First-principles data

Compound, Space group, System, Functional, Remark, Result, experimental value
Si2CGe, Pmm2, -, DFT-PBE, -, longest C–X distance (X = first-shell neighbor) 2.107 Å, -
NiZn2Ta2O8, C2/c, -, PBE+U, -, "calculated k-mesh bandgap (can be wider than the actual bandgap, values under 0.1 eV given as 0) 3.60 eV", -
hexagonal H2CdO2, -, "biaxial ε∥ = -2.4%, (0001) plane", PBE+D3(BJ), without LO-TO splitting, highest-frequency Γ mode without LO–TO splitting 3686 cm-1, "unstrained H2CdO2 (P-3m1): highest zone-centre phonon = 3607 cm⁻¹ (powder, infrared absorption)"
W2SSe3, P3m1, -, PET-MAD-S 1.6+D3(BJ) (machine-learned potential), -, V/N 20.0 Å³ per atom, -
TaNbV2O10, Pm, -, HSE03, -, calculated bandgap energy 2.44 eV, -
Ru2AsSi, Fm-3m, -, DFT-PBE, -, modulus of rigidity (Hill average) 94.59 GPa; VRH Young's modulus 248.7 GPa; single-crystal elastic constant C11 338.3 GPa; single-crystal elastic constant C12 165.8 GPa; single-crystal elastic constant C44 100.6 GPa; isotropically averaged Drude plasma energy 6.069 eV, -
HfZr3O8, C222, -, PET-OMat-S (machine-learned potential), -, "modulus of rigidity (Hill average) 45.41 GPa; VRH Young's modulus 125.4 GPa; VRH Poisson's ratio 0.381; speed of sound (longitudinal, polycrystalline) 6.524 km/s; isotropic aggregate VS 2.862 km/s; elastic Debye temperature θD 394.7 K", -
Ga4NPAs2, I-4, -, LAK, -, calculated bandgap energy 1.19 eV, -